DFT results

With r²SCAN, we obtain for the (100) surface of Cd4ZnSeTe4 [I-4m2] (9.0 Å film) a specific surface energy of 0.3 J/m2. Calculations on a (100) slab of tetragonal cesium gold hydride CsAuH3 [I4/mmm] (film thickness 6.2 Å) with HSE yield a specific surface energy of 0.1 J/m2. With PET-OMAD-S (machine-learned potential), we obtain for tetragonal SrScSn intermetallic [P4/nmm] an elastic constant C44 of 20.70 GPa, a Hill-averaged Poisson ratio of 0.271, a longitudinal acoustic velocity (polycrystalline average) of 3.891 km s⁻¹, a vt (polycrystal) of 2.182 km s⁻¹ and an elastic-constant Debye temperature TD of 232.7 K. With r²SCAN, we obtain for a neutral nitrogen-on-chlorine antisite defect in cubic CuH3NCl [I2_13] (48-atom host supercell) a net spin magnetisation per cell of 2 Bohr magnetons and a maximum site-projected spin moment of 1.151 Bohr magnetons. With r²SCAN+rVV10, we obtain for a 2D form of monoclinic SiSTe [P2_1/c] (1-layer slab) (remark: doubtful: it includes the strain energy of another functional's geometry) a formation energy from the elements of -0.4 eV/atom. Calculations on a (110) slab of cubic Mn2CoZn intermetallic [F-43m] (film thickness 8.0 Å) with GGA-PBEsol (remark: doubtful) yield a mean nearest-neighbour distance of 2.397 Å, a film thickness measured between the outermost atomic centers of 7.291 Å and a shortest nearest-neighbor distance of 2.357 Å. Calculations on a (11-20) slab of trigonal MgLaNi2Ga2 intermetallic [P-3m1] (film thickness 4.2 Å) with GGA-PBEsol yield a specific surface energy of 1.2 J/m2. With r²SCAN+D3(BJ), we obtain for a (100) slab of tetragonal V4Rh5 intermetallic [I4/mmm] (film thickness 8.0 Å) a specific surface energy of 3.2 J/m2. Calculations on orthorhombic In3PAs2 [Imm2] with r²SCAN yield a calculated band gap of 0.4 eV. When In3PAs2 (alloy, F-43m) is measured, the band gap is 0.7 eV (0 K, transmission edge and photoluminescence). With r²SCAN+rVV10, we obtain for trigonal titanium hafnium sulfide TiHf2S6 [P-31m] a volume of 21 Å3/atom. With r²SCAN+rVV10, we obtain for a neutral I vacancy (next to 1 Cs, 3 In and 2 K) in CsKIn2I4 [P2/m] (32-atom cell) a net spin magnetisation per cell of 1 Bohr magnetons and a maximum site-projected spin moment of 0.157 Bohr magnetons. Calculations on a substitutional lead impurity at the indium site (next to 4 In and 2 Se) in monoclinic In2Se (diindium selenide) [C2/m] (substituted fraction x = 1/16) with vdW-DF-C09 yield a mean density of states in a window of roughly ±0.4 eV centred on EF of 0.232 states/eV per atom.